Fe₂PtPd (space group Cmmm, orthorhombic) / DFT-PBEsol / lattice parameter a 5.357 Å / lattice parameter b 7.416 Å / lattice parameter c 2.677 Å / mass per unit volume 12.90 g/cm³ / nearest-neighbor distance averaged over all atoms 2.650 Å
LuSi (space group Cmcm, orthorhombic) / DFT-r2SCAN / lattice parameter a 4.136 Å / lattice parameter b 10.23 Å / lattice parameter c 3.749 Å / mass per unit volume 8.501 g/cm³ / nearest-neighbor distance averaged over all atoms 2.668 Å [measured: a = 4.15, c = 3.75 Å (on the paper's own axes), density = 8.461 g/cm³ (X-ray)]
SnGe2C (space group R3m) / DFT-r2SCAN / lattice parameter a 3.781 Å / lattice parameter c 18.76 Å / mass per unit volume 5.918 g/cm³ / nearest-neighbor distance averaged over all atoms 2.164 Å / minimum first-shell distance around Ge 1.998 Å / first-shell Ge bond distance (max.) 2.639 Å
LaGaSe2 (space group P21), +2% biaxial strain in the (001) plane / DFT-HSE06 / lattice parameter a 4.226 Å / lattice parameter b 7.044 Å / lattice parameter c 7.214 Å / mass per unit volume 5.895 g/cm³ / nearest-neighbor distance averaged over all atoms 2.696 Å / minimum first-shell distance around Ga 2.504 Å
layered hexagonal MgMoN₂ / DFT-r2SCAN / lattice parameter a 2.909 Å / lattice parameter c 10.53 Å / mass per unit volume 6.382 g/cm³ / nearest-neighbor distance averaged over all atoms 2.126 Å / minimum first-shell distance around N 2.118 Å / first-shell N bond distance (max.) 2.150 Å [measured: a = 2.911, c = 10.55 Å (powder XRD)]
AgAlTe2 (space group Pmn21), -0.8% biaxial strain in the (100) plane / DFT-r2SCAN / lattice parameter a 4.463 Å / lattice parameter b 8.848 Å / lattice parameter c 6.239 Å / mass per unit volume 5.258 g/cm³ / nearest-neighbor distance averaged over all atoms 2.607 Å / minimum first-shell distance around Al 2.512 Å
TaIrCoAl (space group R3m, rhombohedral), biaxially strained by -1% in the (110) plane / DFT-r2SCAN / lattice parameter a 4.304 Å / lattice parameter c 10.61 Å / mass per unit volume 13.48 g/cm³ / nearest-neighbor distance averaged over all atoms 2.621 Å / minimum first-shell distance around Ir 2.624 Å / first-shell Ir bond distance (max.) 2.655 Å
Ag₂CrO₂ (space group P3̄m1, trigonal) / DFT-r2SCAN / lattice parameter a 2.941 Å / lattice parameter c 8.690 Å / mass per unit volume 7.643 g/cm³ / nearest-neighbor distance averaged over all atoms 2.069 Å